Calculated properties

Cu2ZnSiSSe3 in Cm was studied in HSE06, where its calculated band gap equals 1.8 eV.
A neutral Si-on-Co antisite (next to 8 Co) in Co3Si in Fm-3m (32-atom cell) was studied in HSE06 (remark: doubtful: the cells may be in different spin or electronic states, so their differences needn't come from the stated change), where its electronic density of states near the Fermi level (within about 0.4 eV) equals 0.135 states/eV per atom, its spin polarisation of the electronic states near the Fermi level equals 67.53 %, its cell spin magnetic moment equals 34.95 μ_B and its largest local magnetic moment (spin contribution) equals 2.202 μ_B.
Within HSE06, VRh2Ga(110) in P4/mmm (t_film = 3.9 Å) is found to have a calculated band gap of 0.0 eV.
A sheet of GeTe in R-3m (3 layers) was studied in r²SCAN+rVV10, where its mean nearest-neighbor separation equals 2.747 angstrom, its vertical height h between the lowest and highest atoms equals 21.15 angstrom and its average layer spacing d_avg equals 8.181 angstrom.
In the lab, CuWO4 (P-1) shows a band gap of 2.3 eV (triclinic, wolframite-related, 300 K, optical absorption). Within PBE0, triclinic CuWO4 in P-1 (remark: not the ground state; doubtful) is found to have a calculated largest energy gap near the Fermi level of 3.698 eV.
Within PBEsol+DMFT, Sb_Cr in CrN in I4/mmm (1 out of 16) is found to have a long-time d-shell moment in the paramagnet (maximum over sites) of 2.897 μ_B and a largest instantaneous d-shell magnetic moment of 3.126 μ_B.
Within PBEsol, Pt substituting for Ir in YTiNbIr2 in I-4m2 (1 in 10) is found to have a substitutional energy of -0.1 eV.
Within SevenNet-l3i5 (machine-learned potential), a neutral K vacancy (4-fold site) in K4BeAs2 in R-3m (49-atom cell, from the pure elements) is found to have an E_f of 0.9 eV.
Sr2SnP2 in Cmc2_1 was studied in HSE06, where its E_f equals -0.9 eV per atom.
Within r²SCAN+SOC, Sc2SbSe(001) in Pnma (t_film = 20.2 Å) is found to have an electronic density of states near the Fermi level (within about 0.2 eV) of 0.715 states/eV per atom.
Within HSE03, a two-dimensional crystal of InGaS2 in Cm (1-layer slab) (remark: doubtful) is found to have an electron affinity of 3.4 eV.
Pt substituting for Ni (site 2 of 2) in RuNi4Si10 in C2/m (1 in 12) was studied in PBEsol, where its substitutional energy equals -0.1 eV.
YLuW2N6 in C2/c was studied in rSCAN (remark: doubtful: it includes the strain energy of another functional's geometry), where its E_f equals -1.2 eV per atom.
Within HSE06, the (11-20) surface of ScAuIn in P63/mmc (9.5 Å film) (remark: doubtful: it includes the strain energy of another functional's geometry) is found to have a γ_surf of 1.2 J/m^2.
CaRu4Sn6 in I-42m was studied in r²SCAN, where its mean atomic volume equals 21 Å^3/atom.
Within r²SCAN, Ti5Pt5Ge3Si2 in R3m is found to have a unit-cell parameter a of 4.181 angstrom and a lattice parameter c of 51.26 angstrom.
Within HSE06, a (10-10) surface slab of Nb2Co3Sn (≈9-Å-thick layer with the outermost Co substituted by Ni, indices in the ordered crystal's lattice basis) is found to have an electronic density of states near the Fermi level (within about 0.2 eV) of 0.592 states/eV per atom.
Within HSE06, Ga substituting for Al in MnAl in P4/mmm (25% Ga) is found to have an electronic density of states near the Fermi level (within about 0.4 eV) of 0.405 states/eV per atom, a spin polarisation of the electronic states near the Fermi level of -38.21 %, a cell spin magnetic moment of 14.9 μ_B and a largest local magnetic moment (spin contribution) of 3.984 μ_B.
Within HSE06, Sn3Si6C(010) in Imm2 (t_film = 3.9 Å) (remark: doubtful: it includes the strain energy of another functional's geometry) is found to have a γ_surf of 0.8 J/m^2.
AgAu7CuSn2 in Cm was studied in HSE06, where its mean atomic volume equals 19 Å^3/atom.
Within HSE06, RbLi2BiCl6(11-20) in R-3 (t_film = 9.9 Å) is found to have a calculated band gap of 4.5 eV.
Pt5Zn4Ga(101) in P4/mmm (t_film = 5.6 Å) was studied in HSE06, where its calculated band gap equals 0.0 eV.
TaRhCoZn in I-4m2 was studied in HSE06, where its electronic density of states near the Fermi level (within about 0.4 eV) equals 0.262 states/eV per atom.
La2Sn5 in P2/m was studied in PBEsol, where its electronic density of states near the Fermi level (within about 0.4 eV) equals 0.494 states/eV per atom.
Within r²SCAN, V_Mo^0 in W3Mo3Al2 in R32 (32-atom supercell) is found to have an average outward displacement of the defect's nearest neighbors of -0.007 angstrom and a largest atomic shift in the host crystal of 0.088 angstrom.
Within PBEsol, Ti3Mo2C5 in C2/m is found to have a mean atomic volume of 10 Å^3/atom.
Within HSE06, Ru_Mo in scheelite-type CaMoO4 in I4_1/a (1 out of 4) is found to have a calculated energy of the lowest unoccupied state relative to the highest occupied state of 2.392 eV, a cell spin magnetic moment of 2 μ_B and a largest local magnetic moment (spin contribution) of 1.160 μ_B.
Ru_Hf in HfGeO4 in I4_1/a (x_Ru = 25%) was studied in SCAN, where its cell spin magnetic moment equals 2 μ_B and its largest local magnetic moment (spin contribution) equals 1.541 μ_B.
Within r²SCAN, V_Te^0 (site 1 of 5) in Hg2Zn4SeTe5 in P3m1 (36-atom supercell) is found to have a calculated largest energy gap near the Fermi level of 0.680 eV and a calculated energy of the lowest unoccupied state relative to the highest occupied state of 0.680 eV.
Within PBEsol, V_Zr^0 (site 2 of 2) in Zr4SnC2Sb in P-6m2 (32-atom host supercell, chemical potentials taken from the elemental phases) (remark: doubtful) is found to have an E_f of 4.8 eV.
Cs2RbK2LiBi2 in R3m was studied in r²SCAN, where its calculated band gap equals 0.8 eV.
Within AM05, As_Cu in 3R-LaCuO2 (1 out of 8) (remark: doubtful: differences from other cells or methods may come from unequal k-meshes, smearings or other settings) is found to have a largest local magnetic moment (spin contribution) of 0.598 μ_B.